Simulation summary

1. potassium dichromate (space group No. 15), W<sub>Cr</sub> defect, 1 out of 8: HSE06 ΔE<sub>sub</sub> -2.46 eV
2. Mo2 S3 Se1 (space group No. 6), two-dimensional (2D) nanosheet, N = 3 layers: HSE06+D3 calculated E<sub>gap</sub> 1.33 eV [measured: Mo2 S3 Se1 (alloy, P63/mmc): optical gap 1.79 eV (1 layer, photoluminescence)]
3. Au1 In4 Rh1 (space group No. 123): PBEsol B<sub>0</sub> 92 GPa
4. C5 Mo1 Nb1 W3 (space group No. 156), V<sub>C</sub><sup>×</sup> defect (site 2 of 5), periodic cell with 40 atoms: r²SCAN near-Fermi-level density of states (DOS, window half-width ≈ 0.4 eV) 0.267 states/eV per atom